With r2SCAN+rVV10, we obtain for TaOICl [C2/m] a density of 6.24 g/cm^3, a decomposition energy ΔEd (compound minus competing phases) of 14 meV/atom and an atomisation energy per atom of 5.30 eV/atom.
Calculations on BaLaOs2N4 [No. 123] with PBEsol yield a density of 9.91 g/cm^3 and a density of states at the Fermi level of 0.28 per eV per atom.
Calculations on ZnTa2O6 (zinc tantalate) [No. 146] with r²SCAN yield a density of 7.97 g/cm^3, a decomposition energy ΔEd (compound minus competing phases) of 44 meV/atom and an atomisation energy per atom of 6.57 eV/atom.
With r²SCAN, we obtain for Th3Sb4 [No. 220] a density of 9.27 g/cm^3, a decomposition energy ΔEd (compound minus competing phases) of -85 meV/atom and an atomisation energy per atom of 5.09 eV/atom.
Calculations on NbOBrCl [No. 5] with r2SCAN+rVV10 yield a density of 4.35 g/cm^3, a decomposition energy ΔEd (compound minus competing phases) of -2 meV/atom and an atomisation energy per atom of 5.06 eV/atom.
With r²SCAN, we obtain for Sc2O3 (scandia) [No. 167] a density of 3.92 g/cm^3, a decomposition energy ΔEd (compound minus competing phases) of 37 meV/atom and an atomisation energy per atom of 7.14 eV/atom. When Sc2O3 (Ia-3) is measured, the density is 3.864 g/cm³ (powder, given as specific gravity) and the cohesive energy is 7.03 eV per atom (with the zero-point motion left in, extrapolated to 0 K, from enthalpies of formation and atomisation).
Calculations on Mn2SnS4 [No. 65] with r2SCAN+rVV10 yield a density of 4.28 g/cm^3, a decomposition energy ΔEd (compound minus competing phases) of 2 meV/atom and an atomisation energy per atom of 4.09 eV/atom. Experimentally, Mn2SnS4 (tetragonal) has a density of 4.15 g/cm³ (calculated from X-ray cell).
With r²SCAN, we obtain for LaCuGa6 [No. 123] a density of 6.96 g/cm^3, a decomposition energy ΔEd (compound minus competing phases) of -19 meV/atom, an atomisation energy per atom of 3.54 eV/atom and a density of states at the Fermi level of 0.19 per eV per atom.